Measurements on SrF2 (Fm-3m) find a volume of 16.26 Å³/atom (diffraction). We ran r2SCAN-L on Ni2In-type SrF2 (space group P63/mmc) and found that its volume per atom is 14.0 Å³/atom.

In experiments on unstrained MoGe2 (Pnma), the volume is 15.65 Å³/atom (diffraction). When molybdenum digermanide (space group P6_222, #180) (+1.5% biaxial strain in the (0001) plane) is calculated with r2SCAN, the volume per atom is 15.3 Å³/atom.

When TaMo6 (space group R-3m, #166) is calculated with PET-MAD-S 1.6 (machine-learned potential), the volume per atom is 16.0 Å³/atom.

We ran rVV10 on carbon diselenide (space group Cmce, #64) and found that its volume per atom is 27.8 Å³/atom.

We ran r2SCAN on Si2GeC3 (space group Cm) (+1.6% biaxial strain in the (100) plane) and found that its volume per atom is 11.2 Å³/atom.

Experiment gives unstrained C6H6 (Pbca) a volume of 10.30 Å³/atom (150 K, diffraction). When C6H6 (space group Pbca) (+0.75% biaxial strain in the (010) plane) is calculated with rVV10, the volume per atom is 9.4 Å³/atom.

We ran MACE-MPA-0 (machine-learned potential) on ScHfNO2 (space group I2_12_12_1, #24) and found that its volume per atom is 12.4 Å³/atom.

We ran r2SCAN on AuGeSb (space group F-43m, #216) and found that its volume per atom is 23.4 Å³/atom.

We ran r2SCAN+D3(BJ) on HfZrS3Se (space group Pm, #6) and found that its volume per atom is 23.2 Å³/atom.

When FeIr4 (space group C2/m, #12) (-1% biaxial strain in the (001) plane) is calculated with PBEsol, the volume per atom is 13.3 Å³/atom.

We ran CHGNet 0.3.0+D3(BJ) (machine-learned potential) on HgGaCl4 (space group P-1) and found that its volume per atom is 27.0 Å³/atom.

When Y2GaAlN4 (space group C2/m, #12) (-1% uniaxial strain along [010]) is calculated with PET-OMAD-S (machine-learned potential), the volume per atom is 11.5 Å³/atom.

In the lab, CuAsSe (Pbcn) shows a volume of 21.29 Å³/atom (diffraction). When CuAsSe (space group Pbcn) is calculated with PET-OMat-S (machine-learned potential), the volume per atom is 22.0 Å³/atom.

We ran r2SCAN on Sc5AsO4 (space group Immm, #71) and found that its volume per atom is 13.0 Å³/atom.

We ran PET-MAD-S 1.6 (machine-learned potential) on Ba2Mn2Rh2As3P (space group C2, #5) (at 1.5 GPa) and found that its volume per atom is 20.2 Å³/atom.

When InGa6N7 (space group R3m, #160) (-1.5% uniaxial strain along [1-100]) is calculated with GFN1-xTB (tight binding), the volume per atom is 13.3 Å³/atom.